Computed values

* NaW3O8 [Amm2]: r²SCAN least plasma energy over polarisations 3.29 eV, ratio of the second-greatest to the greatest of the three principal plasma energies 0.97, share of sunlight that a flat surface absorbs 31 %, transmittance of daylight through a film 10 nm thick 84 %, plasmonic quality −ε1/ε2 at 633 nm 2.35, reflectance at 633 nm 81 %
* VCoAs [F-43m]: r²SCAN spin polarisation of the current, negative for the minority spin 100 %, lowest plasma frequency of any direction 2.34 eV, highest plasma frequency of any direction 2.34 eV, resistivity times mean free path 18.7 10⁻¹⁶ Ω m², resistivity times mean free path, along the best axis 18.7 10⁻¹⁶ Ω m², resistivity times mean free path, along the worst axis 18.7 10⁻¹⁶ Ω m²
* Tl4AgGaTe4 [C2]: HSE06 calculated band gap 1.0 eV
* Th2Si [I4/m]: r²SCAN energy of formation -0.6 eV/atom
* TlIr3Sb2Te6 [C2/m], temperature: 300: HSE06 share of the heat-carrying phonons' scattering that is by four-phonon collisions at 300 K by the Boltzmann equation in HSE06 19.3 %, free path beyond which half of the heat is carried at 300 K by the Boltzmann equation in HSE06 14.5 nm
* AuCu3-type ScIn3 [Pm-3m]: G0W0@r2SCAN lifetime of electrons at 2 eV by G0W0 7.0 fs, inelastic mean free path of electrons at 2 eV by G0W0 2.6 nm, inelastic mean free path of electrons at 5 eV by G0W0 1.0 nm, lifetime of holes at 2 eV by G0W0 8.9 fs, inelastic mean free path of holes at 2 eV by G0W0 9.1 nm
* Ba2BiCdO6 [I4/m]: r²SCAN net moment 0.0 μB/atom
* cubic pyrochlore Cd2Nb2O7: HSE06 calculated least direct gap 4.01 eV
* Li2CaSn2Te4 [R3m]: r2SCAN, on the structure from r2SCANh electronic permittivity in r2SCAN 12.16
* Ba(IO3)2 [Cc]: r²SCAN electronic permittivity by r2SCAN 3.62
* Mg5ZnSn6Sb12(118) [I-4]: r²SCAN (remark: may be polar) surface energy 0.6 J/m2
* Sc2BeSi3 [P6/mmm]: r2SCAN+rVV10 energy of formation -0.6 eV/atom
* Li3Nb5O14 [R3]: HSE06 (remark: without LO-TO splitting) top optical phonon 951 cm-1
* Ba6Ga2N6H3F [P-1], gap: HSE06, wavelength: 193, period: 100, width: 30, height: 150: Meep, on r2SCAN with the gap of HSE06 wire-grid extinction ratio at 193 nm 40.3 dB, wire-grid transmittance at 193 nm 29 %
* ordered Ga0.5Al0.5BO3 [P2/c]: r²SCAN energy above competing phases 4 meV/atom
* Ag2BeSiSe4 [Pmn21]: r²SCAN energy of formation -0.5 eV/atom
* Y3AlPo6 [Cmc21]: r²SCAN shear modulus 18 GPa, Young's modulus 46 GPa
* Lu2Si2O7 [P21/c], temperature: 300: Boltzmann equation in r2SCAN mean lattice thermal conductivity at 300 K by the Boltzmann equation in r2SCAN 6.62 W/(m K), lattice thermal conductivity in r2SCAN at 300 K in the worst direction 6.00 W/(m K), ratio of the best direction's lattice thermal conductivity to the worst's at 300 K by the Boltzmann equation in r2SCAN 1.28, mean width of the phonons, as a share of their frequency, at 300 K by the Boltzmann equation in r2SCAN 1.67 %, share of the lattice thermal conductivity that is tunnelling between modes at 300 K by the Boltzmann equation in r2SCAN 4.07 %; vs expt.: Lu2Si2O7 (C2/m): thermal conductivity 4.4 W/(m K) (295 K)
* Co4SiO8 [F-43m]: r2SCAN+U density 5.38 g/cm³
* MgIr8Al7 [R-3m]: r²SCAN energy of formation -1.0 eV/atom
* Al3SiS6 [P-6]: r²SCAN density 2.06 g/cm³, energy above competing phases 114 meV/atom, cohesive energy 4.31 eV/atom
* PaReCo [Imma]: r²SCAN largest atomic moment 1.28 μB, magnetisation 0.00 T, size of the spin polarisation at Fermi level 0.00 %, lead of parallel spins over the best other order -28 meV per magnetic atom
* ordered SnSb0.5As0.5 [R-3m]: PBEsol net moment 0.0 μB/atom
* (S4)(S6)(As4O6)2 [Cm]: G0W0 with the Bethe-Salpeter equation (from r2SCAN) calculated optical gap by G0W0 and the Bethe-Salpeter equation 1.29 eV, energy of the lowest direct exciton by G0W0 and the Bethe-Salpeter equation 1.29 eV, calculated binding energy of the exciton that the optical gap counts 1.33 eV